Simulation summary

According to revPBE+D3, gadolinium orthoferrite (FeGdO₃) has an ε(0) of 50.5.
According to r2SCAN0, CrK₂O₄ (Pnma, No. 62) has an ε(0) of 7.0. As measured, it has a static permittivity of 7.3 (298 K, at 60 MHz).
At the PBE0 level, kyawthuite (BiSbO₄) shows an ε(0) of 18.5. When it is measured, the static permittivity is 19.3 (powder, microwave dielectric measurement).
According to revPBE+D3, LiAlPO₅H (P1̄, No. 2) has an ε(0) of 7.3.
According to r2SCAN+D4, cubic ZrBaO₃ has an ε(0) of 53.3. When ZrBaO3 (Pm-3m) is measured, the static permittivity is 43 (perovskite, 298 K).
According to HSEsol, T′-CuNd₂O₄ has an ε(0) of 15.5. Measurements on it find a static permittivity of 19.3 (single crystal, in the basal plane, 300 K, infrared reflectance).
According to HSEsol, cubic BaF₂ (Fm3̄m, No. 225) has an ε(0) of 7.8. As measured, it has a static permittivity of 7.33 (fluorite, single crystal, at 1 MHz).
At the PBE+D3 level, Mn₂BiO₅ (Pbam, No. 55) shows an ε(0) of 29.8.
At the PBE0 level, perovskite MnRbF₃ shows an ε(0) of 8.6. As measured, it has a static permittivity of 8 (298 K, approximate, 100 Hz to 10 MHz, bridge method).
At the DFT (r2SCAN) level, zinc-blende CuCl shows an ε(0) of 7.0. Measurements on CuCl (F-43m) find a static permittivity of 7.9 (γ).
At the HSE06+D3 level, InI (Cmcm, No. 63) shows an ε(0) of 36.1. Measurements on it find a static permittivity of 25.7.
At the HSE06+D3 level, AlSb shows an ε(0) of 10.9. When AlSb (F-43m) is measured, the static permittivity is 11.22 (298 K).
At the hybrid DFT (HSE06) level, zinc-blende AlP (F4̄3m, No. 216) shows an ε(0) of 9.4. Experiment gives AlP (F-43m) a static permittivity of 9.9 (zincblende).
According to r2SCAN+D3, 6H-perovskite MgBa₃Sb₂O₉ has an ε(0) of 16.4. In experiments on it, the static permittivity is 21.5 (ceramic, at 5.1 GHz).
At the r2SCANh level, ZrSiO4 (I41/amd) shows an ε(0) of 12.0. Experimentally, it has a static permittivity of 12 (tetragonal).
At the hybrid DFT (HSE06) level, SrGeO3 (Pm-3m) shows an ε(0) of 20.9. Experiment gives it a static permittivity of 100 (perovskite, approximate, powdered compact, capacitance at 100 kHz, decompressed high-pressure phase, far-IR reflectivity and capacitance).